{"compound": "rhombohedral ordered Cd0.25Zn0.75Se0.5Te0.5", "space_group": "#160", "system": "uniaxial strain ε = +1.5% along [11-20]", "method": "HSE06", "remark": "without LO-TO splitting", "highest phonon wavenumber at q = 0 (without LO–TO splitting) [cm^-1]": 222}
{"compound": "tetragonal Ba2VO4", "space_group": "#139", "system": "+2% equibiaxial strain in (100)", "method": "MACE-MPA-0 (machine-learned potential)", "remark": "without LO-TO splitting", "highest phonon wavenumber at q = 0 (without LO–TO splitting) [cm^-1]": 432}
{"compound": "B20 nickel monosilicide", "system": "uniaxial strain ε = +2.4% along [111]", "method": "PET-OMat-S (machine-learned potential)", "remark": "without LO-TO splitting", "highest phonon wavenumber at q = 0 (without LO–TO splitting) [cm^-1]": 368, "lab value": "NiSi (Pnma): highest zone-centre phonon 398 cm⁻¹ (film, Raman scattering at room temperature)"}
{"compound": "cubic cadmium peroxide", "space_group": "#205", "method": "r2SCAN+D3(BJ)", "remark": "without LO-TO splitting", "highest phonon wavenumber at q = 0 (without LO–TO splitting) [cm^-1]": 879}